{"formula": "SZr", "sg": "P6̄2m", "experiment": "SZr (P4/nmm): volume = 19.88 Å³/atom (diffraction)", "xc": "MACE-MPA-0 (machine-learned potential)", "mean atomic volume [Å³ per atom]": 19.9}
{"formula": "S₄SnTe", "sg": "P1̄", "xc": "revM11", "calculated band-gap energy [eV]": 6.04}
{"formula": "CuFSrTe", "sg": "P4/nmm", "xc": "DFT-HSE06", "E_form [eV atom⁻¹]": -2.11}
{"formula": "PbSe₃SnZn", "sg": "I4mm", "case": "at 2 GPa", "xc": "DFT-r2SCAN", "a-axis length [Å]": 4.184, "cell length c [Å]": 17.19, "density [g cm⁻³]": 6.934, "average nearest-neighbour interatomic distance [Å]": 2.597, "minimum distance from Zn to its nearest neighbors [Å]": 2.442, "longest Zn–neighbour distance in the first coordination sphere [Å]": 2.483}
{"formula": "AgK₅O₂Te", "sg": "P4/mmm", "xc": "MACE-MPA-0 (machine-learned potential)", "mean atomic volume [Å³ per atom]": 31.0}
{"formula": "AlIn₅P₅Sb", "sg": "Pmm2", "xc": "SOGGA", "E_form [eV atom⁻¹]": -0.15}
{"formula": "AlMnNi₂", "sg": "Cmmm", "case": "on the lattice of MnPt2Al", "xc": "DFT-HSE06", "magnetization M [μB per atom]": 1.31}
{"formula": "Cl₁₂NiTa₂", "sg": "P1̄", "xc": "DFT-r2SCAN", "remark": "doubtful", "me* [m_0]": 3.96}
{"formula": "KInS2", "sg": "Pccn", "case": "on the lattice of AgInS2", "xc": "RS-DDH", "remark": "doubtful: a control may not isolate what it is meant to, or may not be quite as described", "strong-absorption edge at α = 10 × 10⁴ cm⁻¹ [eV]": 3.882, "reflectivity at 589 nm [%]": 15.17, "real part of the complex refractive index at 589 nm": 2.276, "extinction coefficient κ (λ = 589 nm)": 0.000, "real part of the complex refractive index at 193 nm": 2.518, "extinction coefficient κ (λ = 193 nm)": 1.477}
{"formula": "AgInSe₂", "sg": "R3m", "case": "Pm order with 50% unlike pairs", "xc": "OFR2", "density of states within about 0.4 eV of the Fermi energy [states/eV per atom]": 0.165}
{"formula": "Mo₇Ru", "sg": "Im3̄m", "case": "on the lattice of V7Ru", "xc": "DFT-r2SCAN", "bulk modulus [GPa]": 507}
{"formula": "GaGeLiSe₄", "sg": "I4̄", "xc": "MACE-MPA-0 (machine-learned potential)", "E_form [eV atom⁻¹]": -0.64}
{"formula": "OTiZr₃", "sg": "Pm3̄m", "xc": "MACE-MPA-0 (machine-learned potential)", "E_form [eV atom⁻¹]": -1.09}
{"formula": "Cd₄STe₄Zn", "sg": "Cm", "xc": "vdW-DF", "me* [m_0]": 0.05}
{"formula": "AlIrLa", "sg": "P6̄2m", "xc": "SevenNet-l3i5 (machine-learned potential)", "Voigt–Reuss–Hill shear modulus [GPa]": 18.32, "aggregate Young's modulus Y (VRH) [GPa]": 51.88, "elastic stiffness coefficient c11 [GPa]": 116.5, "elastic stiffness coefficient c12 [GPa]": 84.25, "elastic stiffness coefficient c13 [GPa]": 98.22, "elastic stiffness coefficient c33 [GPa]": 154.3}
{"formula": "C8H12", "sg": "C2/c", "case": "at 6 GPa", "xc": "HSE06+D3(BJ)", "calculated band-gap energy [eV]": 7.25}
{"formula": "Pt₄SnSr", "sg": "F4̄3m", "xc": "DFT (LDA)", "density of states within about 0.2 eV of the Fermi energy [states/eV per atom]": 0.578}
{"formula": "AgGe₂SnTe₄", "sg": "P2/m", "case": "+0.75% uniaxial strain along [010]", "xc": "TM", "density of states within about 0.2 eV of the Fermi energy [states/eV per atom]": 0.455}
{"formula": "C-type Lu₂O₇Si₂", "case": "+1.12% shear strain between [001] and [010]", "experiment": "unstrained Lu2O7Si2 (C2/m): optical gap = 7.15 eV (10 K, exciton peak in synchrotron VUV luminescence excitation)", "xc": "r²SCAN+rVV10+SOC", "calculated band-gap energy [eV]": 5.12}
{"formula": "Ba₄Hf₃Te₁₀", "sg": "I4/mmm", "xc": "MS-PBEl", "density of states within about 0.4 eV of the Fermi energy [states/eV per atom]": 0.180}
{"formula": "TaCoNi2", "sg": "I4/mmm", "xc": "SevenNet-l3i5 (machine-learned potential)", "remark": "without LO-TO splitting", "top zone-centre optical mode [1/cm]": 253}
{"formula": "GeLaPZn₂", "sg": "Cmcm", "xc": "DFT-PBEsol", "density of states within about 0.2 eV of the Fermi energy [states/eV per atom]": 0.269}
{"formula": "FeGe₂MnY", "sg": "I4̄m2", "case": "+0.75% biaxial strain in the (001) plane", "xc": "DFT-r2SCAN", "density of states within about 0.2 eV of the Fermi energy [states/eV per atom]": 0.550, "spin polarization near the Fermi level [%]": -36.62, "maximum spin magnetic moment on a single atom [μ_B]": 3.542}
{"formula": "O₆Pb₂ScTa", "sg": "I4/m", "xc": "DFT-PBEsol", "mean atomic volume [Å³ per atom]": 13.2}